Crystal & Symmetry & Case & Functional & Remark & Result & observed \\
\hline
Pb3Bi2Te6 & R-3m & - & r2SCAN+rVV10 & - & E_form -0.39 eV atom⁻¹ & - \\
monoclinic P & P2/m & uniaxially strained by +1% along [010] & r2SCAN+D3(BJ) & - & strain energy per atom 1.095 meV/atom; uniaxial tensile stress (negative in compression) 1.752 GPa & - \\
BaSr2S3 & P-3m1 & - & PBEsol & - & C33 82.48 GPa; C44 40.20 GPa; νH 0.246; longitudinal sound speed in the polycrystalline material 4.795 km s⁻¹; transverse elastic wave velocity in the polycrystal 2.784 km s⁻¹; Debye temperature from elastic constants 301.8 K & - \\
rhombohedral NiSiO3 & R-3 & - & r2SCAN & - & E_form -2.18 eV atom⁻¹ & - \\
ZrSe2 & P21/m & - & r2SCAN & - & Debye temperature from elastic constants 270.5 K & - \\
orthorhombic Pt3In & Cmmm & - & HSE06 & - & cell volume per atom 16.2 Å³ per atom & Pt3In (Pm-3m): volume = 15.86 Å³/atom (diffraction) \\
La2CoRh2Ni & C2/m & - & LDA & - & mean density of states in a window of roughly ±0.2 eV centred on EF 0.808 states/eV per atom & - \\
V2MoAl & Immm & - & vdW-DF-cx & - & mean density of states in a window of roughly ±0.4 eV centred on EF 1.078 states/eV per atom & - \\
tetragonal K2Na2STe & P4mm & - & PET-OMat-S (machine-learned potential) & - & Hill shear modulus 10.72 GPa; Young's modulus (Voigt–Reuss–Hill average) 27.08 GPa; C11 36.03 GPa; C12 5.57 GPa; C13 14.05 GPa; C33 32.71 GPa & - \\
Ta3B4 & Immm & - & r2SCAN & - & electron-phonon coupling constant λ 0.366; electron mean free path at 300 K 11.72 nm & - \\
TiVPd2Si4 & P4/mmm & - & optB86b-vdW & doubtful: it includes the strain energy of another functional's geometry & E_form -0.41 eV atom⁻¹ & - \\
rhombohedral Mg2TiSnO6 & R3 & - & WC & - & theoretical bandgap energy 3.19 eV & - \\
Lu4SnN2S & P-6m2 & on the lattice of Sc4SnN2S & r2SCAN & - & bulk resistivity at room temperature 16.9 uOhm cm & - \\
LiGaS2 & I-42d & - & PET-MAD-S 1.6 (machine-learned potential) & - & bulk modulus 46 GPa & - \\
Y2WN4 & Fddd & - & HSE06 & - & theoretical smallest direct gap 2.228 eV & - \\
TiNbVW & F-43m & - & r2SCAN & - & mean density of states in a window of roughly ±0.2 eV centred on EF 1.608 states/eV per atom; mean Fermi speed 3.859 10⁵ m/s & - \\
double perovskite NaLa2TaO6 & - & - & HSE06 & - & cell volume per atom 13.9 Å³ per atom & - \\
rhombohedral Ga2TeSe & R-3m & - & BEEF-vdW & - & cell volume per atom 24.4 Å³ per atom & - \\
Ti2Ru2C3 & C2/m & - & PBEsol & - & cell volume per atom 11.1 Å³ per atom & - \\
GaAl3As3Sb & R3m & - & HSE06 & - & theoretical bandgap energy 1.28 eV & - \\
trigonal CsLuS2O8 & P-3m1 & - & r2SCAN & - & mass per unit volume 3.832 g/cm^3; mean nearest-neighbor separation 1.679 Å; lattice parameter along the a axis 5.408 Å; length of lattice vector c 8.555 Å; mean bond length between the Lu site and its 6 nearest neighbours 2.178 Å & - \\
monoclinic Sn3S4Se2 & C2/m & uniaxially strained by -3% along [010] & HSE06+D3(BJ) & - & theoretical bandgap energy 1.26 eV & - \\
orthorhombic Ga2AsP & Cmmm & - & r2SCAN+D3(BJ) & - & mixing energy relative to GaAs and GaP in the P42/mnm structure 3.346 meV/atom & - \\
MgIn2SnO6 & R3 & +1% uniaxial strain along [1-100], other dimensions held & PET-OMAD-S+D3(BJ) (machine-learned potential) & - & strain energy per atom 1.017 meV/atom; uniaxial tensile stress (negative in compression) 2.757 GPa & - \\
hexagonal Ta4Nb3 & P6/mmm & - & r2SCAN & - & cell volume per atom 18.4 Å³ per atom & - \\
LiScNiSi & F-43m & - & BLYP & - & theoretical smallest direct gap 1.019 eV & - \\
tetragonal Ti4HfRu & P4/mmm & - & r2SCAN & - & mass per unit volume 7.617 g/cm^3; mean nearest-neighbor separation 2.774 Å; lattice parameter along the a axis 3.065 Å; length of lattice vector c 10.93 Å; mean first-shell distance ⟨R⟩ for the Ti site 2.919 Å & - \\
orthorhombic WPdPt & Cmcm & - & PET-OMat-S (machine-learned potential) & - & Hill shear modulus 107.0 GPa; Young's modulus (Voigt–Reuss–Hill average) 281.1 GPa; νH 0.314; longitudinal sound speed in the polycrystalline material 4.740 km s⁻¹; transverse elastic wave velocity in the polycrystal 2.469 km s⁻¹; Debye temperature from elastic constants 331.3 K & - \\
trigonal InGa5As6 & P31m & - & PET-OMAD-S (machine-learned potential) & - & C44 30.37 GPa; νH 0.263; Vickers hardness predicted by an empirical model 5.267 GPa; longitudinal sound speed in the polycrystalline material 4.499 km s⁻¹; transverse elastic wave velocity in the polycrystal 2.551 km s⁻¹; Debye temperature from elastic constants 294.5 K & - \\
In2CuO4 & I4/mmm & - & PBEsol & - & lowest optical-branch frequency at the BZ center (negative for an imaginary mode) -216.3 1/cm & - \\
hexagonal ZnTe & P6422 & uniaxially strained by +1.5% along [0001] & HSE06 & - & theoretical smallest direct gap 1.392 eV; strain energy per atom 1.295 meV/atom; uniaxial tensile stress (negative in compression) 1.065 GPa & unstrained ZnTe (F-43m): band gap = 2.26 eV \\
monoclinic SnHfSi2O8 & P2/m & - & PBEsol & - & bulk modulus 250 GPa & - \\